In experiments on Fe (Im-3m), the saturation moment per atom is 2.216 μB (near 0 K). bcc Fe [Im$\bar{3}$m] was studied in LAK, where its net spin moment equals 2.62 μB per atom.
Within PBE, Na$_{2}$NCl [P$\bar{6}$m2] is found to have a density of 2.021 g/cm^3, a mean distance to the closest neighbouring atom of 2.387 Å, a length of lattice vector a of 3.943 Å, a c-axis lattice parameter of 11.65 Å and an average nearest-neighbor distance at the 6-coordinate Na site of 2.735 Å.
Within PBEsol, KAg$_{3}$Se$_{2}$ [C2/m] (remark: doubtful) is found to have a D(E) averaged from about 0.4 eV below to about 0.4 eV above E$_{F}$ of 0.055 states/eV per atom.
As measured, unstrained SnSe2 (P-3m1) has a band gap of 1.2 eV (300 K, optical absorption). 1T-SnSe$_{2}$ [P$\bar{3}$m1] (+4.5% shear strain between [1-100] and [11-20]) was studied in GW (G0W0@PBE), where its calculated bandgap equals 0.61 eV.
InS [C2/m] (on the lattice of InSe) was studied in rSCAN, where its hole effective mass (harmonic mean over directions) equals 0.447 m_e.
NaInBr$_{4}$ [P3m1] was studied in PBE+D3(BJ), where its bulk elastic modulus equals 27 GPa.
NaP2S7V [C2] was studied in LAK, where its maximum local spin moment equals 1.852 Bohr magnetons.
TaNb$_{2}$Ru$_{9}$ [P$\bar{3}$m1] (-0.8% biaxial strain in the (10-10) plane) was studied in PBEsol, where its c-axis lattice parameter equals 6.620 Å, its density equals 12.49 g/cm^3, its mean distance to the closest neighbouring atom equals 2.701 Å, its minimum first-shell distance around Nb equals 2.701 Å, its maximum first-shell bond length around niobium equals 2.730 Å and its strain perpendicular to the (10$\bar{1}$0) plane equals 0.611 %.
alpha-MgCl2 [R-3m] (+2.4% biaxial strain in the (0001) plane) was studied in PBE+D2, where its lowest zone-centre optic mode frequency (negative when imaginary) equals 146.9 cm⁻¹.
Within rev-vdW-DF2, Ge4SSe2Te [Pm] (+1.12% shear strain between [100] and [010]) (remark: doubtful) is found to have an effective mass of electrons of 0.22 m_e.
Within r2SCAN+D3(BJ), BeBrCl [Ima2] (-2% uniaxial strain along [001]) is found to have an effective mass of electrons of 0.56 m_e.
PFeO$_{3}$ [P4mm] (at 5 GPa) was studied in CHGNet 0.3.0 (machine-learned potential) (remark: doubtful: it relaxed to a cell whose proportions differ from the given one's by over 8%), where its atomic volume equals 10.7 Å3/atom.
GeTi3O8 [P312] (-1.5% uniaxial strain along [0001]) was studied in GFN1-xTB (tight binding), where its lowest zone-centre optic mode frequency (negative when imaginary) equals -49.07 cm⁻¹.
Within SevenNet-0 (machine-learned potential), InGa$_{2}$N$_{3}$ [R3] (+2.4% biaxial strain in the (0001) plane) is found to have an atomic volume of 13.5 Å3/atom.
Within PBEsol, Mg$_{4}$PbSiO$_{8}$ [F$\bar{4}$3m] is found to have a Poisson's ratio (Voigt–Reuss–Hill average) of 0.302, a polycrystalline longitudinal elastic wave velocity v$_{l}$ of 6.856 km/s, a v$_{t}$ (polycrystal) of 3.652 km/s and an elastic Debye temperature θ$_{D}$ of 550.1 K.
Within PBE, Y$_{2}$LuScO$_{6}$ [P3m1] (-0.75% biaxial strain in the (0001) plane) is found to have a strain energy of 1.389 meV atom⁻¹ and a mean in-plane stress (negative in compression) of -2.180 GPa.
In experiments on BiFeO3 (perovskite), the saturation moment per atom is 0.01 μB (in a saturating field, 5 K, weak ferromagnetism of canted antiferromagnet, epitaxial film, SQUID magnetometry). Within vdW-DF-C09, BiFeO$_{3}$ [P4mm] is found to have a net spin moment of 0.00 μB per atom.
MgCdTe2 [P-4m2] (+2.4% uniaxial strain along [001]) was studied in PBE+D3(BJ), where its strain energy equals 1.370 meV atom⁻¹ and its tension-positive uniaxial stress equals 0.514 GPa.
Within PBE+rVV10L, AuNiCd$_{2}$Pb$_{2}$ [F222] (remark: doubtful) is found to have a D(E) averaged from about 0.2 eV below to about 0.2 eV above E$_{F}$ of 0.540 states/eV per atom.
A sheet of TiSTe (+0.75% uniaxial strain in its plane, at right angles to a shortest lattice vector) was studied in revPBE, where its calculated bandgap equals 0.00 eV.
Within SevenNet-l3i5 (machine-learned potential), HfNbTi$_{2}$O$_{8}$ [Cm] is found to have a bulk elastic modulus of 163 GPa.
Within PBEsol, MnFePtNi [Pmmm] (-2.4% biaxial strain in the (001) plane) is found to have an atomic volume of 11.9 Å3/atom.
Na2HgGeO4 [Pmm2] was studied in revPBE, where its atomic volume equals 12.8 Å3/atom.
Within WC, NaAgPdH$_{4}$ [P4/nmm] (remark: doubtful: it includes the strain energy of another functional's geometry) is found to have an energy relative to the I$\bar{4}$m2 ordering of -10.57 meV atom⁻¹.